Simulation summary

Q: What does PET-MAD-S 1.6+D3(BJ) (machine-learned potential) give for Ag2 Fr1 Rb1 Te2 (C2/m)?
A: The volume is 35.9 A^3/atom.

Q: What does DFT (r2SCAN) give for KBeP (P-6m2)?
A: The volume is 20.8 A^3/atom.

Task: estimate the PBE0 result for H1 Sc1 Se1 (P-6m2).
Answer: volume 13.8 A^3/atom

Q: What does DFT-LDA give for antiperovskite Mg3NSb (P = 15 GPa)?
A: The volume is 13.9 A^3/atom.

Task: estimate the SevenNet-0 (machine-learned potential) result for InAlP2 (P-4m2) (at 1.5 GPa).
Answer: volume 22.9 A^3/atom

Q: What does PBEsol+D3(BJ)-ATM+SOC give for BaSi2 (P4332) (+1.2% biaxial strain in the (001) plane)?
A: The volume is 24.1 A^3/atom.
As measured, unstrained BaSi2 (P-3m1) has a volume of 25.20 Å³/atom (diffraction).

Q: What does HISS give for Ni4 Ta1 (I4/m)?
A: The volume is 11.5 A^3/atom.

Task: estimate the rigid-ion Morse (force field) result for Ba1 Mg1 O2 (P3_121).
Answer: volume 17.4 A^3/atom

Task: estimate the DFT (r2SCAN) result for CuGaC4PN3 (R3m).
Answer: volume 21.6 A^3/atom

Q: What does DFT (r2SCAN) give for Br3 Cl3 Rb2 V2 (Pm) (remark: not the ground state; doubtful: two programs disagree under PBEsol)?
A: The volume is 28.9 A^3/atom.

Q: What does DFT-LDA give for In1 Ir1 Mg1 Zr1 (F-43m)?
A: The volume is 17.2 A^3/atom.

Q: What does HSE06+D3 give for HfTi2S6 (R-3)?
A: The volume is 20.4 A^3/atom.

Q: What does r2SCAN+D3(BJ) give for As2 Sb1 Sr1 (C2/m)?
A: The volume is 27.9 A^3/atom.

Q: What does DFT (PBEsol) give for Ag2ZnAsS4 (I-42m)?
A: The volume is 21.5 A^3/atom.

Task: estimate the PBEsol0+SOC result for Mg3Hg3Se5Te (P3m1).
Answer: volume 27.8 A^3/atom

Q: What does hybrid DFT (HSE06) give for Al3 Bi3 Ga1 P1 (Cm)?
A: The volume is 28.7 A^3/atom.